{"compound": "tetragonal MoTiZr2N4", "space_group": "I-4m2", "system": "ε_biax = +1% in the (001) plane", "method": "PBEsol", "V/N [Å³/atom]": 10.9}
{"compound": "CdS", "space_group": "R3m", "system": "started as R3m (form 2)", "method": "PBE", "V/N [Å³/atom]": 26.1, "observed": "CdS (F-43m): volume 24.81 Å³/atom (diffraction)"}
{"compound": "cubic BiFePb2O6", "space_group": "Fm-3m", "system": "pressure: 4 GPa", "method": "PBEsol", "V/N [Å³/atom]": 13.1}
{"compound": "trigonal lanthanum gadolinium oxide", "space_group": "P3m1", "system": "ε_biax = +1% in the (0001) plane", "method": "MACE-MPA-0 (machine-learned potential)", "V/N [Å³/atom]": 15.7}
{"compound": "Y3Sc4AlN8", "space_group": "Pmmm", "method": "PBEsol", "V/N [Å³/atom]": 12.1}
{"compound": "monoclinic SrSeS", "space_group": "Cc", "method": "PBE", "V/N [Å³/atom]": 27.9}
{"compound": "B2 thallium(I) chloride", "method": "PBEsol", "V/N [Å³/atom]": 26.6, "observed": "volume 29.68 Å³/atom (diffraction)"}
{"compound": "WMoB4", "space_group": "P63mc", "method": "PBEsol", "V/N [Å³/atom]": 9.1}
{"compound": "tetragonal BTO", "space_group": "I4/m", "method": "r²SCAN", "V/N [Å³/atom]": 15.3, "observed": "BaTiO3 (R3m): volume 12.83 Å³/atom (diffraction)"}
{"compound": "rhombohedral MoTi4N5", "space_group": "R-3m", "system": "ε_biax = -1% in the (0001) plane", "method": "PET-OMat-S (machine-learned potential)", "V/N [Å³/atom]": 9.6}
{"compound": "trigonal Al4Cu2Ni3Pt", "space_group": "P3m1", "system": "ε_biax = -0.5% in the (10-10) plane", "method": "EAM (force field)", "V/N [Å³/atom]": 14.8}
{"compound": "orthorhombic Al2InN3", "space_group": "Cmc21", "method": "PBE", "V/N [Å³/atom]": 12.2}